First-principles data

DFT (PBEsol) predicts that Mg2Hg2SeS3 [Pm] has a volume per atom of 24.8 Å^3/atom. As measured, CdSe0.6Te0.4 (hexagonal, P63mc) has a band gap of 1.55 eV (film, optical absorption). HISS gives P_Te (site 1 of 2) in Cd5Se3Te2 [Cm] (sublattice concentration 1/6) (remark: doubtful: the run may have ended in a false, metastable or unconverged electronic or spin state) a calculated maximum gap around the Fermi energy of 1.104 eV, a net spin magnetisation per cell of 0.000 μB and a largest on-site spin moment of 0.070 μB. PET-OMat-S (machine-learned potential) predicts that neutral Va_Zn (next to 2 V and 10 Zn) in VZn7 [Fm-3m] (in the vanadium-rich limit, using a cell of 32 atoms) has a defect formation enthalpy ΔHf of -0.31 eV. HSE06 hybrid DFT gives neutral Va_Au in V2AuS4 [Imm2] (supercell size: 35 atoms, reference: pure elements) (remark: doubtful: it includes the strain energy of another functional's geometry) a defect formation enthalpy ΔHf of 0.22 eV.